Calculated properties

wurtzite CdTe (P63mc) by PBE+D3(BJ) (remark: doubtful) => mean electronic relative permittivity 8.922, long-wavelength refractive index (mean over directions) 2.987; vs lab value: CdTe (F-43m): electronic permittivity 7.1, refractive index 2.67 (infrared)
scandium phosphate (ScPO₄) (#152), under 15 GPa by PET-OMat-S (machine-learned potential) => volume 10 Å³ per atom; vs lab value: ScPO4 (I41/amd) at ambient pressure: volume 10.43 Å³/atom (diffraction)